Calculated properties

HSE predicts that AlLuH6 in R-3m (under an applied pressure of 4 GPa) has a unit cell dimension a of 6.051 Å, a length of lattice vector c of 5.834 Å, a mass per unit volume of 5.601 g cm⁻³, a nearest-neighbor distance averaged over all atoms of 1.754 Å, a shortest Lu–X distance (X in the first shell) of 2.199 Å and a distance from Lu to its farthest first-shell neighbor of 2.246 Å.

GGA-PBEsol predicts that In3Ga3P2As4 in P3m1 has a unit cell dimension a of 4.092 Å, a length of lattice vector c of 20.27 Å, a mass per unit volume of 5.170 g cm⁻³ and a nearest-neighbor distance averaged over all atoms of 2.475 Å.

HSE06+D3 gives GaIn7Te3Se5 in P3m1 (under an applied pressure of 1.5 GPa) a unit cell dimension a of 4.052 Å, a length of lattice vector c of 33.56 Å, a mass per unit volume of 5.744 g cm⁻³, a nearest-neighbor distance averaged over all atoms of 2.672 Å, a shortest Ga–X distance (X in the first shell) of 2.550 Å and a distance from Ga to its farthest first-shell neighbor of 2.611 Å.

r²SCAN gives NiCo2Ru3WTi in I212121 (under an applied pressure of 8 GPa) a unit cell dimension a of 5.201 Å, a b of 5.202 Å, a length of lattice vector c of 14.69 Å, a mass per unit volume of 11.89 g cm⁻³, a nearest-neighbor distance averaged over all atoms of 2.547 Å and a shortest Ru–X distance (X in the first shell) of 2.554 Å.

r²SCAN gives BaAg2GeSe3S in Cm (-0.75% biaxial strain in the (010) plane) a unit cell dimension a of 8.294 Å, a b of 10.10 Å, a length of lattice vector c of 6.420 Å, a mass per unit volume of 5.577 g cm⁻³, a nearest-neighbor distance averaged over all atoms of 2.505 Å and a shortest Ag–X distance (X in the first shell) of 2.612 Å.

r²SCAN predicts that B11 TiAu in P4/nmm has a unit cell dimension a of 3.327 Å, a length of lattice vector c of 6.091 Å, a mass per unit volume of 12.06 g cm⁻³, a nearest-neighbor distance averaged over all atoms of 2.722 Å, a shortest Au–X distance (X in the first shell) of 2.722 Å and a distance from Au to its farthest first-shell neighbor of 3.327 Å. Experiment gives it a = 3.33 Å (TiCu type (B11), room-temperature phase).

HSE gives N-Nb2O5 in C2/m (+1.5% biaxial strain in the (100) plane) a unit cell dimension a of 28.58 Å, a b of 3.841 Å, a length of lattice vector c of 17.93 Å, a mass per unit volume of 4.439 g cm⁻³, a nearest-neighbor distance averaged over all atoms of 1.853 Å and a shortest Nb–X distance (X in the first shell) of 1.734 Å. Measurements on unstrained Nb2O5 (phase not stated) find a density of 4.47 g/cm³.

r2SCAN+rVV10 gives WNbSe2Te2 in P3m1 ((0001)-plane biaxial strain: +1%) a unit cell dimension a of 3.536 Å, a length of lattice vector c of 27.07 Å, a mass per unit volume of 7.816 g cm⁻³, a nearest-neighbor distance averaged over all atoms of 2.657 Å, a shortest Te–X distance (X in the first shell) of 2.724 Å and a distance from Te to its farthest first-shell neighbor of 2.801 Å.

r²SCAN predicts that V2MoNi in P4/mmm (at 1.5 GPa) has a unit cell dimension a of 4.101 Å, a length of lattice vector c of 3.098 Å, a mass per unit volume of 8.177 g cm⁻³, a nearest-neighbor distance averaged over all atoms of 2.570 Å, a shortest V–X distance (X in the first shell) of 2.570 Å and a distance from V to its farthest first-shell neighbor of 3.098 Å.

r²SCAN gives CoFe5Mn2 in P3m1 (remark: doubtful: a missing or small moment may come from starting with too little spin, or none) a unit cell dimension a of 2.442 Å, a length of lattice vector c of 15.49 Å, a mass per unit volume of 9.300 g cm⁻³ and a nearest-neighbor distance averaged over all atoms of 2.385 Å.

r²SCAN predicts that PbCaBa in Pnma (under an applied pressure of 3 GPa) has a unit cell dimension a of 8.674 Å, a b of 5.235 Å, a length of lattice vector c of 9.405 Å, a mass per unit volume of 5.982 g cm⁻³, a nearest-neighbor distance averaged over all atoms of 3.301 Å and a shortest Ba–X distance (X in the first shell) of 3.523 Å.

r²SCAN gives Cd3Hg2Se4Te in Imm2 ((100)-plane biaxial strain: +1%) a unit cell dimension a of 4.383 Å, a b of 4.472 Å, a length of lattice vector c of 31.31 Å, a mass per unit volume of 6.395 g cm⁻³, a nearest-neighbor distance averaged over all atoms of 2.698 Å and a shortest Cd–X distance (X in the first shell) of 2.676 Å.

r²SCAN gives epsilon-SnAg3 ((100)-plane biaxial strain: +2%) a unit cell dimension a of 4.715 Å, a b of 6.165 Å, a length of lattice vector c of 5.275 Å, a mass per unit volume of 9.580 g cm⁻³, a nearest-neighbor distance averaged over all atoms of 2.933 Å and a shortest Sn–X distance (X in the first shell) of 2.951 Å. Experimentally, SnAg3 (Pmmn) has a = 4.78, b = 5.968, c = 5.184 Å (diffraction, on the paper's own axes). Experimentally, unstrained SnAg3 (Cu3Ti type (oP8), Pmmn) has a density of 9.93 g/cm³.

HSE06+D3 predicts that C20H8S2 in P21/c (under an applied pressure of 2 GPa) has a unit cell dimension a of 9.404 Å, a b of 4.068 Å, a length of lattice vector c of 16.94 Å, a mass per unit volume of 1.780 g cm⁻³, a nearest-neighbor distance averaged over all atoms of 1.246 Å and a shortest S–X distance (X in the first shell) of 1.753 Å. As measured, C20H8S2 (P21/c) has a = 9.659, b = 4.373 Å (single crystal, 173 K, single-crystal X-ray diffraction, on the paper's own axes).

r²SCAN predicts that Ga2In3As3Sb2 in Imm2 (+3% strain applied along the [010] axis) has a unit cell dimension a of 4.321 Å, a b of 4.469 Å, a length of lattice vector c of 30.09 Å, a mass per unit volume of 5.443 g cm⁻³, a nearest-neighbor distance averaged over all atoms of 2.626 Å and a shortest Ga–X distance (X in the first shell) of 2.526 Å.

r²SCAN predicts that Ba2MgB2O6 in R-3m has a unit cell dimension a of 5.351 Å, a length of lattice vector c of 16.53 Å, a mass per unit volume of 5.065 g cm⁻³ and a nearest-neighbor distance averaged over all atoms of 1.700 Å. Experiment gives it a = 5.343, c = 16.52 Å (X-ray diffraction).

r²SCAN gives Zr2TiN in Immm a unit cell dimension a of 3.327 Å, a b of 4.089 Å, a length of lattice vector c of 9.963 Å, a mass per unit volume of 5.987 g cm⁻³ and a nearest-neighbor distance averaged over all atoms of 2.150 Å.

r2SCAN+D3(BJ) predicts that ethylene glycol (C2H6O2) has a unit cell dimension a of 4.854 Å, a b of 6.782 Å, a length of lattice vector c of 9.166 Å, a mass per unit volume of 1.366 g cm⁻³ and a nearest-neighbor distance averaged over all atoms of 1.051 Å. Measurements on C2H6O2 (P212121) find a = 5.013, b = 6.915, c = 9.271 Å (130 K, on the paper's own axes).

r²SCAN predicts that Sn2NiCu2Ag3 in R3m has a unit cell dimension a of 4.485 Å, a length of lattice vector c of 22.43 Å, a mass per unit volume of 9.521 g cm⁻³, a nearest-neighbor distance averaged over all atoms of 2.655 Å, a shortest Cu–X distance (X in the first shell) of 2.602 Å and a distance from Cu to its farthest first-shell neighbor of 3.278 Å.

r²SCAN gives Ga3Ir2Mg2 in C2/m a unit cell dimension a of 9.492 Å, a b of 3.872 Å, a length of lattice vector c of 6.883 Å, a mass per unit volume of 9.042 g cm⁻³, a nearest-neighbor distance averaged over all atoms of 2.563 Å and a β angle of the conventional unit cell of 111.2 degrees.

r²SCAN predicts that Ga2Cr5C3 in R-3m (under an applied pressure of 4 GPa) has a unit cell dimension a of 2.851 Å, a length of lattice vector c of 43.91 Å, a mass per unit volume of 7.016 g cm⁻³, a nearest-neighbor distance averaged over all atoms of 2.080 Å, a shortest C–X distance (X in the first shell) of 1.923 Å and a distance from C to its farthest first-shell neighbor of 2.043 Å.

r²SCAN gives calcium scandate in Pnma a unit cell dimension a of 9.465 Å, a b of 3.147 Å, a length of lattice vector c of 11.13 Å, a mass per unit volume of 3.887 g cm⁻³, a nearest-neighbor distance averaged over all atoms of 2.144 Å and a shortest Ca–X distance (X in the first shell) of 2.417 Å. As measured, it has a = 9.65, b = 3.16, c = 11.2 Å (diffraction, on the paper's own axes) and a density of 3.89 g/cm³.

HSE predicts that wolframite-type magnesium tungstate ((001)-plane biaxial strain: -0.5%) has a unit cell dimension a of 4.666 Å, a b of 5.656 Å, a length of lattice vector c of 4.945 Å, a mass per unit volume of 6.928 g cm⁻³, a nearest-neighbor distance averaged over all atoms of 1.870 Å and a shortest W–X distance (X in the first shell) of 1.788 Å. In the lab, MgWO4 (P2/c) shows a = 4.686, b = 5.674, c = 4.927 Å (powder XRD, on the paper's own axes). In the lab, unstrained MgWO4 (P2/c) shows a density of 6.89 g/cm³.

r²SCAN predicts that SFMO in I4/mmm has a unit cell dimension a of 5.590 Å, a length of lattice vector c of 7.890 Å, a mass per unit volume of 5.699 g cm⁻³ and a nearest-neighbor distance averaged over all atoms of 2.115 Å. In experiments on Sr2FeMoO6 (I4/mmm), a = 5.58, c = 7.9 Å (double perovskite, X-ray diffraction). In experiments on Sr2FeMoO6 (double perovskite, P4/mmm), the density is 5714 kg/m³.